LDA predicts that PrAlO3 (space group R-3c) has a net spin moment of 0.40 Bohr magnetons per atom.

PBE gives the (0001) surface of Fe2PtNi9 (space group P-3m1) (18.6 Å film) a net spin moment of 0.98 Bohr magnetons per atom.

PBEsol gives a (0001)-oriented surface of lithium iron germanide LiFe6Ge4 (space group R-3m) (12.7 Å thick layer) a net spin moment of 0.92 Bohr magnetons per atom.

r2SCAN gives the iron vanadium oxide FeVO4 (space group Cmcm) (remark: not the ground state) a net spin moment of 0.83 Bohr magnetons per atom.

RPBE gives a (001)-oriented surface of beta-Co (3.5 Å thick layer) a net spin moment of 1.78 Bohr magnetons per atom.

r2SCAN+rVV10 gives the vanadium tin selenide VSnSe4 (space group C2/m) a net spin moment of 0.19 Bohr magnetons per atom.

PBEsol gives a (110)-oriented surface of iron cobalt boride FeCoB (space group Fmmm) (7.1 Å thick layer) a net spin moment of 1.03 Bohr magnetons per atom.

PBEsol gives the molybdenum iron cobalt boride Mo3Fe2CoB3 (space group Amm2) a net spin moment of 0.30 Bohr magnetons per atom.

r2SCAN predicts that the europium zinc arsenide EuZn2As2 (space group P-3m1) has a net spin moment of 1.40 Bohr magnetons per atom. As measured, it has a saturation moment per atom of 1.4 μB (trigonal, single crystal, 2 K, VSM magnetization).

PBE predicts that Co3Ga intermetallic (space group P63/mmc) has a net spin moment of 0.96 Bohr magnetons per atom.

LDA predicts that CoIr intermetallic (space group P4/mmm) has a net spin moment of 0.47 Bohr magnetons per atom.

LDA predicts that MgNiO2 (space group P4/mmm) (remark: doubtful) has a net spin moment of 0.00 Bohr magnetons per atom.

LDA gives a (110)-oriented surface of L10 MnGa (5.6 Å thick layer) a net spin moment of 1.16 Bohr magnetons per atom.

PBEsol gives a (010)-oriented surface of VGeSn (space group Fdd2) (4.5 Å thick layer) a net spin moment of 0.00 Bohr magnetons per atom.

vdW-DF-cx gives a (111)-oriented surface of L12 Ni3Fe (space group Pm-3m) (8.2 Å thick layer) a net spin moment of 1.21 Bohr magnetons per atom.

PBE gives a (001)-oriented surface of B20 MnSi (6.8 Å thick layer) a net spin moment of 0.87 Bohr magnetons per atom.

vdW-DF predicts that a sheet of molybdenum tin sulfide MoSn2S6 (space group C2/m) (layer count 2) has a net spin moment of 0.00 Bohr magnetons per atom.

PBE predicts that a (111)-oriented surface of L12 Ni3Pd (space group Pm-3m) (8.4 Å thick layer) has a net spin moment of 0.63 Bohr magnetons per atom.

BLYP predicts that a (001)-oriented surface of CoPd intermetallic (space group C2/m) (17.5 Å thick layer) has a net spin moment of 1.10 Bohr magnetons per atom.

revTPSS gives ordered Hf0.5Ti0.5VO4 (space group Pm) a net spin moment of 0.17 Bohr magnetons per atom.

PBE gives a sheet of CrSBr a net spin moment of 1.00 Bohr magnetons per atom.

PBE gives a (110)-oriented surface of CoPt2Ni intermetallic (space group Pmmm) (6.5 Å thick layer) a net spin moment of 0.90 Bohr magnetons per atom.

PBE gives CoPt2Ni3 intermetallic (space group C2/m) a net spin moment of 0.76 Bohr magnetons per atom.

PBEsol gives a (101)-oriented surface of barium chromium arsenide BaCr2As2 (space group I4/mmm) (7.6 Å thick layer) (remark: not the ground state; doubtful) a net spin moment of 0.35 Bohr magnetons per atom.